Calculated properties

Q: What does PET-OMat-S+D3(BJ) (machine-learned potential) give for AlGaSb<sub>2</sub> (Cm) (-1.5% [010] uniaxial strain)?
A: The volume is 28.8 Å³ per atom.

Q: What does DFT (PBE) give for ZnTe (P63mc)?
A: The volume is 30.6 Å³ per atom.
In experiments on ZnTe (F-43m), the volume is 28.08 Å³/atom (diffraction).

Q: What does DFT (PBEsol) give for In2Al5As5Sb2 (R3m)?
A: The volume is 25.9 Å³ per atom.

Q: What does DFT (PBEsol) give for Ru<sub>3</sub>WO<sub>8</sub> (P2/m)?
A: The volume is 10.5 Å³ per atom.

Q: What does DFT (PBEsol) give for Mo<sub>2</sub>WTaSi<sub>8</sub> (I-4m2)?
A: The volume is 13.6 Å³ per atom.

Q: What does PET-OMAD-S (machine-learned potential) give for Pb3SnTe4 (P4/mmm) (-1.2% biaxial strain in the (001) plane)?
A: The volume is 32.1 Å³ per atom.

Q: What does PET-OMAD-S (machine-learned potential) give for ZrO2 (Pca21)?
A: The volume is 11.2 Å³ per atom.
As measured, it has a volume of 11.28 Å³/atom (diffraction).

Task: estimate the r2SCAN meta-GGA result for berthierite (FeSb<sub>2</sub>S<sub>4</sub>) (under an applied pressure of 8 GPa).
Answer: volume 18.0 Å³ per atom
In experiments on FeSb2S4 (Pnma) at ambient pressure, the volume is 21.65 Å³/atom (diffraction).

Task: estimate the DFT (PBEsol) result for WCuO<sub>3</sub> (Pm-3m).
Answer: volume 11.5 Å³ per atom

Task: estimate the DFT-LDA result for GaIn<sub>3</sub>Se<sub>2</sub>S<sub>2</sub> (P3m1).
Answer: volume 25.4 Å³ per atom

Q: What does PET-OMat-S (machine-learned potential) give for VWNb<sub>2</sub>O<sub>8</sub> (C2/m) (remark: not the ground state; doubtful: it relaxed to a cell whose proportions differ from the given one's by over 8%)?
A: The volume is 12.0 Å³ per atom.

Task: estimate the SevenNet-l3i5 (machine-learned potential) result for wurtzite gallium phosphide.
Answer: volume 20.9 Å³ per atom
When GaP (F-43m) is measured, the volume is 20.24 Å³/atom (diffraction).

Q: What does DFT (PBE) give for Ni<sub>3</sub>Ru<sub>7</sub> (Amm2) (-1.6% isotropic strain within the (100) plane)?
A: The volume is 12.7 Å³ per atom.

Task: estimate the PET-OMat-S (machine-learned potential) result for BiPb<sub>2</sub>AsS<sub>6</sub> (C2/m).
Answer: volume 25.0 Å³ per atom

Q: What does PET-OMat-S (machine-learned potential) give for VLi<sub>2</sub>Te<sub>2</sub> (P-4m2)?
A: The volume is 26.7 Å³ per atom.

Q: What does PBE+D3 give for Ba<sub>3</sub>N (P6<sub>3</sub>/mcm) (-0.5% [0001] uniaxial strain)?
A: The volume is 44.6 Å³ per atom.

Q: What does SevenNet-l3i5 (machine-learned potential) give for Nb6CoCu (Pm-3) (+1.6% uniaxial strain along [001])?
A: The volume is 16.9 Å³ per atom.

Q: What does SevenNet-0 (machine-learned potential) give for Sn<sub>2</sub>PbBaO<sub>6</sub> (I-42m) (+1.5% isotropic strain within the (001) plane)?
A: The volume is 14.6 Å³ per atom.

Task: estimate the DFT-LDA result for TiZrHf<sub>2</sub>S<sub>8</sub> (P-42m) (under an applied pressure of 5 GPa).
Answer: volume 18.2 Å³ per atom

Task: estimate the SevenNet-0 (machine-learned potential) result for Ni<sub>7</sub>Co<sub>2</sub>Fe<sub>3</sub> (P-4m2) (-1.2% isotropic strain within the (001) plane).
Answer: volume 11.0 Å³ per atom

Task: estimate the PBE+D3(BJ) result for MoNbSe<sub>2</sub>Te<sub>2</sub> (P3m1).
Answer: volume 22.7 Å³ per atom

Q: What does MACE-MPA-0 (machine-learned potential) give for Y2Sc2InGa2N7 (Imm2) (+1% biaxial strain in the (010) plane)?
A: The volume is 12.4 Å³ per atom.

Task: estimate the MACE-MPA-0 (machine-learned potential) result for AlRuLa<sub>2</sub>O<sub>6</sub> (Fm-3m).
Answer: volume 11.9 Å³ per atom

Task: estimate the PET-MAD-S 1.6 (machine-learned potential) result for Sn<sub>2</sub>GePb (P3m1).
Answer: volume 33.7 Å³ per atom